Calculated properties

Task: estimate the PBE result for InN in P63/mmc.
Answer: volume 13.5 Å³ per atom
As measured, InN (P63mc) has a volume of 15.39 Å³/atom (diffraction).

Q: What does PBEsol give for AgIrMoW in Pmm2?
A: The density is 15.95 g/cm³, the mean distance to the nearest neighbour is 2.748 Å, the lattice constant a is 2.751 Å, the lattice constant b is 4.464 Å, the lattice constant c is 4.916 Å and the mean distance from the Ag site to its 12 nearest neighbours is 2.777 Å.

Task: estimate the PBE result for Pt₃Ru₅ in Pmm2 (+2% uniaxial strain along [100]).
Answer: lattice constant a 2.810 Å, lattice constant b 4.357 Å, lattice constant c 9.537 Å, density 15.51 g/cm³, mean distance to the nearest neighbour 2.684 Å and shortest distance from Pt to its first shell of neighbours 2.678 Å

Q: What does PBEsol give for Ti4NbN5 in R-3m (-0.8% uniaxial strain along [0001])?
A: The lattice constant a is 2.996 Å, the lattice constant c is 36.68 Å, the density is 6.190 g/cm³, the mean distance to the nearest neighbour is 2.108 Å, the shortest distance from Nb to its first shell of neighbours is 2.184 Å and the longest distance from Nb to its first shell of neighbours is 2.184 Å.

Task: estimate the PBEsol result for Ni₂PtSi₄Zr in Pm.
Answer: volume 14.4 Å³ per atom

Q: What does rigid-ion Morse (force field) give for Cr₂O₃ in R3̄c (at 10 GPa)?
A: The volume is 9.4 Å³ per atom.
Experimentally, Cr2O3 (R-3c) at ambient pressure has a volume of 9.62 Å³/atom (diffraction).

Q: What does PBEsol give for BaCdC2O6 in R-3m?
A: The volume is 13.5 Å³ per atom.

Task: estimate the MACE-MPA-0 (machine-learned potential) result for AuO₂Sc in P6₃/mmc.
Answer: formation energy -2.32 eV per atom

Task: estimate the GFN1-xTB (tight binding) result for CTi in P3m1.
Answer: volume 11.1 Å³ per atom
Experiment gives CTi (Fm-3m) a volume of 10.13 Å³/atom (diffraction).

Q: What does PBE give for MnO₈Pt₃ in C2/m (-1.5% biaxial strain in the (001) plane)?
A: The volume is 10.6 Å³ per atom.

Task: estimate the PBEsol result for SSeSn₃Te in I4mm.
Answer: volume 27.3 Å³ per atom

Q: What does HSE06@PBE give for Hf₂S₃Se in Imm2?
A: The calculated band gap is 1.06 eV.

Q: What does r²SCAN give for NiRu in P4/mmm (+1.5% shear strain between [001] and [100])?
A: The calculated band gap is 0.00 eV.

Task: estimate the PBEsol result for Sn3Ge5 in P-43m.
Answer: density 5.509 g/cm³, mean distance to the nearest neighbour 2.555 Å, lattice constant a 6.007 Å and mean distance from the Sn site to its 4 nearest neighbours 2.634 Å

Task: estimate the RPBE result for HfO₆Sr₂Ti in P4/mmm.
Answer: volume 13.5 Å³ per atom

Task: estimate the SevenNet-l3i5 (machine-learned potential) result for L12 Pd₃Ti.
Answer: shear modulus (Hill average) 58.69 GPa, Young's modulus (Hill average) 158.0 GPa, elastic constant C11 231.7 GPa, elastic constant C12 140.1 GPa, elastic constant C44 69.24 GPa and Poisson's ratio (Hill average) 0.346

Q: What does rev-vdW-DF2 give for PbO in Pmn21 (-1.6% biaxial strain in the (010) plane)?
A: The lattice constant a is 3.472 Å, the lattice constant b is 6.127 Å, the lattice constant c is 3.514 Å, the density is 9.917 g/cm³, the mean distance to the nearest neighbour is 2.253 Å and the shortest distance from Pb to its first shell of neighbours is 2.253 Å.
In experiments on unstrained PbO (litharge, P4/nmm), the density is 9.36 g/cm³.

Task: estimate the rVV10 result for Ge₂Te₅Y₂ in P3̄m1 (+1.5% biaxial strain in the (0001) plane).
Answer: lowest optical phonon at the zone centre (negative if imaginary) -57.95 cm⁻¹

Task: estimate the BLYP result for HfO₄Sn in P4̄m2.
Answer: formation energy -2.48 eV per atom

Task: estimate the PBEsol result for AlN₂Sc in Pna2₁ (-1.5% biaxial strain in the (100) plane).
Answer: lowest optical phonon at the zone centre (negative if imaginary) 133.3 cm⁻¹, mean electronic relative permittivity 6.006 and long-wavelength refractive index (mean over directions) 2.451

Task: estimate the PET-OMat-S (machine-learned potential) result for InGa3O6 in Cm (+1.6% uniaxial strain along [001]).
Answer: energy relative to the unstrained cell 1.954 meV/atom and uniaxial stress, positive in tension 3.163 GPa

Task: estimate the RPBE result for SrMgCuBi2 in P3m1.
Answer: formation energy -0.30 eV per atom

Q: What does rigid-ion Morse (force field) give for O₉SnSr₃Ti₂ in P4/mmm?
A: The elastic constant C44 is 110.4 GPa.

Q: What does PET-OMat-S (machine-learned potential) give for O₃PdSr₂ in Immm (+3.6% biaxial strain in the (001) plane)?
A: The energy relative to the unstrained cell is 23.06 meV/atom and the mean in-plane stress, positive in tension is 6.041 GPa.